AcCuTeO6 in P312, shear strain of +3.6% between the [11-20] and [0001] directions by MACE-MPA-0 (machine-learned potential) (remark: without LO-TO splitting) => ω_max(Γ) 649 cm⁻¹
CdSn2I6 in C2/m, +1% strain applied along the [100] axis by rVV10 (remark: without LO-TO splitting) => ω_max(Γ) 132 cm⁻¹
HfTiN2S in I4mm, (001)-plane biaxial strain: -0.5% by r²SCAN (remark: without LO-TO splitting) => ω_max(Γ) 684 cm⁻¹
MoNi3 in Pm-3n by GGA-PBEsol (remark: without LO-TO splitting) => ω_max(Γ) 412 cm⁻¹
CoRu3 in C2/m by GGA-PBEsol (remark: without LO-TO splitting) => ω_max(Γ) 236 cm⁻¹
WZnAl2 in I4/mmm by MACE-MPA-0 (machine-learned potential) (remark: without LO-TO splitting) => ω_max(Γ) 290 cm⁻¹
ordered Ge0.6Si0.4 in R-3m, (0001)-plane biaxial strain: +4.5% by LDA (remark: without LO-TO splitting) => ω_max(Γ) 432 cm⁻¹
NaCuHgSnS4 in I-4, at the lattice parameters of AgCuHgSnS4 by MACE-MPA-0 (machine-learned potential) (remark: without LO-TO splitting) => ω_max(Γ) 319 cm⁻¹
HgF2 in Fm-3m by GGA-PBEsol (remark: without LO-TO splitting) => ω_max(Γ) 231 cm⁻¹
Al6P3As2Sb in P-4m2 by r²SCAN (remark: without LO-TO splitting) => ω_max(Γ) 447 cm⁻¹
BaCu2 in P6/mmm by LDA (remark: without LO-TO splitting) => ω_max(Γ) 183 cm⁻¹
In2Te2BrI in Cm by r2SCAN+D3(BJ) (remark: without LO-TO splitting) => ω_max(Γ) 233 cm⁻¹
MgRuPdIn in F-43m, (111)-plane biaxial strain: -1.6% by HSE (remark: without LO-TO splitting) => ω_max(Γ) 296 cm⁻¹
Sr2YAgSe4 in P2/m, at 4 gigapascals by r²SCAN (remark: without LO-TO splitting) => ω_max(Γ) 209 cm⁻¹
fergusonite LaNbO4 in C2/c, +2% biaxial strain in the (010) plane, other dimensions held by GGA-PBEsol (remark: without LO-TO splitting) => ω_max(Γ) 772 cm⁻¹ [expt.: unstrained LaNbO4 (monoclinic fergusonite, C2/c): highest zone-centre phonon = 803.4 cm⁻¹ (powder, 300 K, Raman spectroscopy)]
Na2Cd2SSe2 in C2/m by PET-OMAD-S (machine-learned potential) (remark: without LO-TO splitting) => ω_max(Γ) 321 cm⁻¹